Benchmark for rock-salt YbS (Fm-3m)

Bulk modulus
- calculated, LDA: 80.4 GPa
- calculated, HSE06: 57.8 GPa
- calculated, HSE06+D3: 64.6 GPa
- calculated, optB86b-vdW: 68.8 GPa
- calculated, PBE: 61.4 GPa
- calculated, PBEsol: 71.8 GPa
- calculated, r2SCAN, Reuss's bound at 300 K: 64.8 GPa
- calculated, r2SCAN: 67.7 GPa
- calculated, B3LYP: 54.5 GPa
- calculated, r2SCAN+rVV10: 71.6 GPa
- calculated, PBE+D3: 68.9 GPa
- calculated, r2SCAN+D3: 71.3 GPa
- calculated, PBE0: 58.5 GPa
- calculated, RPBE: 52.5 GPa
- expt.: 72 GPa
- expt.: 74 GPa

Formation energy
- calculated, HSE06: -2.282 eV/atom
- calculated, r2SCAN+D4: -2.503 eV/atom
- calculated, B3LYP: -2.337 eV/atom
- calculated, r2SCAN0: -2.53 eV/atom
- calculated, LDA: -2.313 eV/atom
- calculated, MS2: -2.278 eV/atom
- calculated, PBE: -2.119 eV/atom
- calculated, r2SCAN: -2.462 eV/atom
- calculated, PBEsol: -2.227 eV/atom
- calculated, PBE0: -2.304 eV/atom
- calculated, PBE+D3: -2.259 eV/atom
- calculated, optB86b-vdW: -2.262 eV/atom
- calculated, vdW-DF2: -2.212 eV/atom
- calculated, revPBE+D3: -2.307 eV/atom
- expt.: -97.9 kcal/mol, or -2.12 eV/atom (formation enthalpy, 298 K)

LO phonon
- calculated, HSE06: 266 cm⁻¹
- calculated, r2SCAN0: 277 cm⁻¹
- calculated, B3LYP: 260 cm⁻¹
- calculated, HSEsol: 270 cm⁻¹
- calculated, PBE0: 269 cm⁻¹
- calculated, HSE06+D3: 280 cm⁻¹
- expt.: 276 cm⁻¹ (77 K, IR)
- expt.: 272 cm⁻¹ (300 K)

Volume
- calculated, PET-OMat-S (machine-learned potential): 19.66 Å³/atom
- calculated, revPBE: 22.52 Å³/atom
- calculated, PBE+D3: 20.69 Å³/atom
- calculated, OFR2: 20.71 Å³/atom
- calculated, r2SCAN: 21.46 Å³/atom
- calculated, HSEsol: 22.34 Å³/atom
- calculated, LDA: 19.62 Å³/atom
- calculated, PBE0: 23.24 Å³/atom
- calculated, r2SCANh: 22.3 Å³/atom
- calculated, PBE: 21.73 Å³/atom
- calculated, RPBE: 22.82 Å³/atom
- calculated, PBEsol: 20.34 Å³/atom
- calculated, rVV10: 21.96 Å³/atom
- calculated, B3LYP: 24.19 Å³/atom
- expt.: 22.87 Å³/atom (diffraction)

Cohesive energy
- calculated, r2SCAN: 4.95 eV/atom
- calculated, r2SCAN+rVV10: 5.17 eV/atom
- expt.: 199.4 kcal/mol, or 4.323 eV per atom (mass spectrometry)

Lattice constant a
- calculated, vdW-DF-cx: 5.488 Å
- calculated, LAK: 5.633 Å
- calculated, PBE0: 5.708 Å
- calculated, revTPSS: 5.503 Å
- calculated, revPBE: 5.648 Å
- calculated, MS2: 5.507 Å
- calculated, r2SCAN: 5.558 Å
- calculated, PBE: 5.577 Å
- calculated, r2SCAN+D4: 5.534 Å
- calculated, revPBE+D3: 5.466 Å
- calculated, rev-vdW-DF2: 5.528 Å
- calculated, PBEsol: 5.46 Å
- calculated, HSE06: 5.708 Å
- calculated, LDA: 5.395 Å
- expt.: 5.68 Å
- expt.: 5.699 Å (polycrystal, 300 K, X-ray diffraction)